First-principles data

Crystal; Symmetry; Case; lab value; Theory; Remark; Atomic volume [A^3/atom]
tetragonal Cs2Sn2Cl3Br3; P-4m2, tetragonal; -; -; PET-OMAD-S (machine-learned potential); -; 35.8
PtNi2; P2/m; +1.5% biaxial strain in the (001) plane; -; EAM (force field); -; 12.0
Pt8GeSi7; Pm; -; -; MACE-MPA-0 (machine-learned potential); -; 15.4
monoclinic YTaO4; C2/c, monoclinic; -; YTaO4 (P2/c): volume = 12.22 Å³/atom (diffraction); PBEsol; -; 21.7
hcp Fe; P63/mmc; +1.5% uniaxial strain along [11-20]; unstrained Fe (Im-3m): volume = 11.70 Å³/atom (8 K, diffraction); PET-OMAD-S (machine-learned potential); -; 9.9
NiMn; P4/mmm; -; volume = 11.89 Å³/atom (diffraction); PBEsol; doubtful: the run may have ended in a false, metastable or unconverged electronic or spin state; 11.0
cubic perovskite PbMoO3; Pm-3m; -; -; r2SCAN; -; 12.7
tetragonal Cs2HgO2; I4/mmm, tetragonal; -; volume = 27.46 Å³/atom (diffraction); PET-MAD-S 1.6 (machine-learned potential); -; 28.5